Computed values

Crystal & Symmetry & lab value & Functional & Remark & Volume [Å³ per atom] \\
\hline
monoclinic Al$_5$Ga$_3$P$_7$Sb & Cm & - & GFN1-xTB (tight binding) & - & 22.2 \\
hexagonal NbMoS$_4$ & P-6m2 & - & PBE+D3(BJ) & - & 18.0 \\
orthorhombic ZrHf$_3$O$_8$ & Cmmm & - & PBEsol & - & 12.5 \\
orthorhombic Cs$_2$Pb$_2$Cl$_3$IBr$_2$ & Pmm2 & - & PBEsol & - & 39.3 \\
tetragonal AuIn$_2$ & P4/nmm & AuIn2 (Fm-3m): volume 22.91 Å³/atom (diffraction) & PET-OMat-S (machine-learned potential) & doubtful: it relaxed to a cell whose proportions differ from the given one's by over 8% & 24.1 \\
monoclinic LaScY$_2$O$_6$ & Cm & - & optB88-vdW & - & 13.9 \\
monoclinic NiPt$_3$Ge$_2$Si$_2$ & Pm & - & PET-OMat-S (machine-learned potential) & - & 15.3 \\
tetragonal Nb$_2$CN & P4/mmm & - & PET-OMat-S (machine-learned potential) & - & 11.2 \\